Calculated properties

[HSE12s] PtLi2Br6 (space group P-31m), sheet, layer count 2: CBM depth below vacuum = 4.92 eV
[EAM (force field)] Ti6CoCu (space group I4/mmm), (100) surface, 8.4 Å film: surface energy = 1.49 J m-2
[PET-OMat-S (machine-learned potential)] CdAu4Sb3 (space group Cmmm): volume per atom = 23.5 Å³/atom
[r²SCAN+rVV10] CrTa2S6 (space group C2/m), neutral vacant Ta site, 36-site supercell, all Δμ = 0 relative to the elemental phases: formation energy = 4.54 eV
[DFT (LDA)] Sn2HfSe6, Ta on the Hf site in a sheet, substitution level 1/4 (remark: doubtful): electron work function = 6.02 eV
[hybrid DFT (HSE06)] Nb5AsTe2 (space group Pm), two solute atoms far from each other (remark: doubtful: it includes the strain energy of another functional's geometry): pair binding energy (negative = bound) = -1.192 eV
[DFT (r2SCAN)] AlCuAgTi (space group P4mm), (110) surface, thickness t = 4.0 Å: average nearest-neighbor distance ⟨dNN⟩ = 2.589 angstrom, film thickness measured between the outermost atomic centers = 2.028 angstrom, shortest interatomic contact = 2.474 angstrom
[r²SCAN+D3(BJ)-ATM] C-type yttrium(III) oxide, As on the O site, substitution level 1/24: M_tot per cell = 1 μB, highest spin moment of any atom = 0.308 μB
[HSEsol] Ca2CdO3 (space group P-3m1), (10-10) surface, 8.8 Å film: calculated direct gap Eg,dir = 1.821 eV
[DFT (PBEsol)] RuIr3 (space group R-3m): electronic DOS in a window of about ±0.2 eV centered on the Fermi energy = 0.901 states/eV per atom, average vF = 6.580 10⁵ m/s
[EAM (force field)] Cu7Ag2 (space group C2/m), (100) surface, thickness t = 15.6 Å: surface energy = 1.21 J m-2
[MACE-MPA-0 (machine-learned potential)] Ga4In3P7 (space group R3m), neutral Ga antisite on the P site (site 7 of 7), 42-site supercell, all Δμ = 0 relative to the elemental phases: formation energy = 1.03 eV
[DFT (PBEsol)] vanadium dioxide(R), (001) surface, thickness t = 4.2 Å: magnetic moment = 0.11 μB/atom
[DFT (r2SCAN)] stannite CZGSe (space group I-42m), Si on the Zn site, substitution level 1/4: lattice parameter along the a axis = 5.641 angstrom, unit-cell parameter c = 11.09 angstrom, average distance from the impurity site to the 4 nearest atoms = 2.310 angstrom, relative change in mean atomic volume = 1.273 %
[DFT (PBEsol)] Al3AuPt2Zr3 (space group P31m), neutral Au antisite on the Al site, 54-atom simulation cell: electronic DOS in a window of about ±0.4 eV centered on the Fermi energy = 0.553 states/eV per atom
[DFT (LDA)] Ag2SrTe2 (space group I4/mmm), (100) surface, thickness t = 8.4 Å: valence band maximum below the vacuum level = 3.89 eV
[DFT (r2SCAN)] ZnNb4Ti4 (space group I4/mmm), neutral Nb antisite on the Ti site, 27-site supercell, all Δμ = 0 relative to the elemental phases: formation energy = -0.06 eV
[DFT (LDA)] Al3LaSi (space group I4mm): electronic DOS in a window of about ±0.4 eV centered on the Fermi energy = 0.470 states/eV per atom
[hybrid DFT (HSE06)] ordered Cd0.5Hg0.5S0.25Te0.75 (space group Cm): heat of formation = -0.42 eV per atom
[DFT (r2SCAN)] silver indium telluride (space group P3m1): calculated band gap = 0.00 eV [expt.: AgInTe2 (I-42d): band gap 1.03 eV]
[DFT (r2SCAN)] Zn3Sr4F14 (space group P-62m): lattice parameter along the a axis = 6.763 angstrom, unit-cell parameter c = 7.115 angstrom
[DFT (r2SCAN)] TiZrTe3 (space group P-1), Br on the Te site (4-fold site), substitution level 1/18: electronic DOS in a window of about ±0.4 eV centered on the Fermi energy = 0.711 states/eV per atom
[DFT (LDA)] ordered YCuGe0.5Sn0.5 (space group P3m1), (11-20) surface, thickness t = 8.7 Å (remark: doubtful: it includes the strain energy of another functional's geometry): surface energy = 1.72 J m-2
[LDA+SOC] ordered NpAs0.25P0.75 (space group Im-3m): electronic DOS in a window of about ±0.4 eV centered on the Fermi energy = 2.394 states/eV per atom, highest spin moment of any atom = 3.100 μB, magnitude of the largest atomic orbital magnetic moment = 2.407 μB